Benchmark for CuWO4 (P-1)

Band gap: lab: 2.3 eV (optical gap, from a fit that assumes an indirect gap, at room temperature, by optical absorption, on a single crystal); 2.25 eV | calculated: mBJ 2.11 eV; r2SCAN 1.48 eV; HSE06 2.79 eV; r2SCAN+U 2.23 eV; PBE 0.76 eV; MS2 0.93 eV
Electronic dielectric constant: lab: 4.5 (along c, fit to index dispersion from interference fringes) | calculated: r2SCAN and HSE06 4.31; HSE06 4.31; r2SCAN shifted to the HSE06 gap 4.59